First-principles data

CsBiTeO6 (P312) | DFT-r2SCAN | ρ: 5.41 g/cm3 | E_hull (compound itself excluded from the hull): 14 meV per atom | E_coh per atom: 3.69 eV per atom
TaCsTe3 (Ima2) | DFT-r2SCAN | ρ: 5.93 g/cm3 | E_hull (compound itself excluded from the hull): 53 meV per atom | E_coh per atom: 3.80 eV per atom | electronic density of states at the Fermi level N(EF): 0.202 per eV per atom
NiO2 (R-3m) | r²SCAN+rVV10 | ρ: 5.17 g/cm3 | E_coh per atom: 4.46 eV per atom
lead hydroxide (Fdd2) | DFT-PBE | ρ: 5.76 g/cm3 | E_hull (compound itself excluded from the hull): 43 meV per atom | E_coh per atom: 3.77 eV per atom [expt.: Pb(OH)2 (phase not stated): density = 5.69 g/cm³]
Al3CdZr3 (P-6m2) | DFT-r2SCAN | ρ: 5.68 g/cm3 | E_hull (compound itself excluded from the hull): 141 meV per atom | E_coh per atom: 4.46 eV per atom | electronic density of states at the Fermi level N(EF): 0.63 per eV per atom
Ru3HfB (Pm-3m) | DFT-PBE | ρ: 11.74 g/cm3 | E_hull (compound itself excluded from the hull): -15 meV per atom | E_coh per atom: 7.06 eV per atom | electronic density of states at the Fermi level N(EF): 0.50 per eV per atom
AlMnCu2 Heusler alloy | DFT-PBEsol | ρ: 6.96 g/cm3 | electronic density of states at the Fermi level N(EF): 0.33 per eV per atom [expt.: density = 6.6 g/cm³ (β, ordered Heusler, calculated from X-ray structure)]
RbInTiF6 (F-43m) | r²SCAN+U | ρ: 3.82 g/cm3 | E_hull (compound itself excluded from the hull): 46 meV per atom
Zr2UB6 (P6/mmm) | DFT-PBE | ρ: 8.46 g/cm3 | E_coh per atom: 7.11 eV per atom | electronic density of states at the Fermi level N(EF): 0.40 per eV per atom
SnAgSm (P6_3mc) | DFT-PBE | ρ: 8.35 g/cm3 | E_hull (compound itself excluded from the hull): -73 meV per atom | electronic density of states at the Fermi level N(EF): 0.16 per eV per atom
Pt2CeB2C (I4/mmm) | DFT-r2SCAN | ρ: 11.81 g/cm3 | E_hull (compound itself excluded from the hull): 7 meV per atom | E_coh per atom: 6.61 eV per atom | electronic density of states at the Fermi level N(EF): 0.44 per eV per atom
Li2GeAs2 (C2/c) | DFT-r2SCAN | ρ: 3.76 g/cm3 | E_coh per atom: 2.98 eV per atom
EuHgSn (P63mc) | DFT-r2SCAN | ρ: 9.43 g/cm3 | E_hull (compound itself excluded from the hull): -55 meV per atom | E_coh per atom: 2.62 eV per atom | electronic density of states at the Fermi level N(EF): 0.14 per eV per atom
AuCa (Pm-3m) | DFT-PBE | ρ: 8.15 g/cm3 | E_coh per atom: 3.26 eV per atom | electronic density of states at the Fermi level N(EF): 0.73 per eV per atom
ferric chloride (C2/c) | r²SCAN+rVV10 | ρ: 2.72 g/cm3 | E_hull (compound itself excluded from the hull): 41 meV per atom | E_coh per atom: 3.33 eV per atom [expt.: FeCl3 (R-3): density = 2.898 g/cm³ (298 K), cohesive energy = 1180.8 kJ/mol, or 3.0595 eV per atom (standard enthalpy of atomisation at 298 K)]
TlMn4As3 (P4/mmm) | DFT-r2SCAN | ρ: 6.18 g/cm3 | E_coh per atom: 3.31 eV per atom
Ag2Ra5O9 (I4/mmm) | DFT-r2SCAN | ρ: 8.58 g/cm3 | E_hull (compound itself excluded from the hull): 62 meV per atom | E_coh per atom: 4.18 eV per atom | electronic density of states at the Fermi level N(EF): 0.28 per eV per atom
cobalt(II) oxide (Pbca) | r²SCAN+U | ρ: 4.97 g/cm3 [expt.: CoO (halite, Fm-3m): density = 6.45 g/cm³ (calculated from molar volume)]
Co3LiO4 (Cmmm) | r²SCAN+U | ρ: 5.54 g/cm3
Ag3K3F13 (P-1) | DFT-r2SCAN | ρ: 3.68 g/cm3 | E_hull (compound itself excluded from the hull): 30 meV per atom | E_coh per atom: 3.00 eV per atom
Co3V2Nb (R3m) | DFT (LDA) | ρ: 8.68 g/cm3 | electronic density of states at the Fermi level N(EF): 1.15 per eV per atom
CsPdF3 (P63/mmc) | DFT-PBE | ρ: 4.69 g/cm3 | E_hull (compound itself excluded from the hull): 163 meV per atom | E_coh per atom: 3.35 eV per atom
2H-TaTe2 (P63/mmc) | r²SCAN+rVV10 | ρ: 8.75 g/cm3 [expt.: TaTe2 (phase not stated): density = 9.4 g/cm³ (monoclinic)]
lanthanum chromate(V) (I4_1/amd) | DFT-r2SCAN | ρ: 4.71 g/cm3 | E_hull (compound itself excluded from the hull): -7 meV per atom | E_coh per atom: 5.96 eV per atom
villiaumite (sodium fluoride) | DFT-r2SCAN | ρ: 2.88 g/cm3 | E_hull (compound itself excluded from the hull): -637 meV per atom | E_coh per atom: 3.93 eV per atom [expt.: density = 2.77 g/cm³, cohesive energy = 3.97 eV per atom (with the zero-point energy taken out)]
chlorine trifluoride oxide (Cm) | r²SCAN+rVV10 | ρ: 2.62 g/cm3 | E_hull (compound itself excluded from the hull): 29 meV per atom | E_coh per atom: 1.94 eV per atom
vanadium dioxide(M) | r²SCAN+U | ρ: 4.66 g/cm3 | E_hull (compound itself excluded from the hull): -26 meV per atom [expt.: density = 4.65 g/cm³]
IrBiLaO6 (P-1) | DFT-r2SCAN | ρ: 9.20 g/cm3 | E_hull (compound itself excluded from the hull): 51 meV per atom | E_coh per atom: 5.09 eV per atom
Cu3MnGe2 (P4mm) | r²SCAN+rVV10 | ρ: 7.83 g/cm3 | E_hull (compound itself excluded from the hull): 50 meV per atom | E_coh per atom: 4.01 eV per atom | electronic density of states at the Fermi level N(EF): 0.33 per eV per atom
ReLu2O5 (C2/m) | DFT-r2SCAN | ρ: 10.10 g/cm3 | E_hull (compound itself excluded from the hull): 11 meV per atom | E_coh per atom: 6.84 eV per atom
PbSe (R-3c) | DFT-PBE | ρ: 7.45 g/cm3 | E_hull (compound itself excluded from the hull): 100 meV per atom | E_coh per atom: 3.25 eV per atom [expt.: PbSe (Fm-3m): cohesive energy = 523 kJ/mol (heats of formation); PbSe (cubic, Fm-3m): density = 8.15 g/cm³]
BiSnI2 (R-3m) | r²SCAN+rVV10 | ρ: 6.09 g/cm3 | E_hull (compound itself excluded from the hull): 16 meV per atom | E_coh per atom: 2.61 eV per atom | electronic density of states at the Fermi level N(EF): 0.01 per eV per atom